C15 yttrium dialuminide; r2SCAN; formation energy: -0.58 eV/atom; vs experiment: formation enthalpy -160.4 kJ/mol (Calvet calorimetry)
orthorhombic Cd2SbI (Pna21, orthorhombic); r2SCAN+rVV10; formation energy: -0.27 eV/atom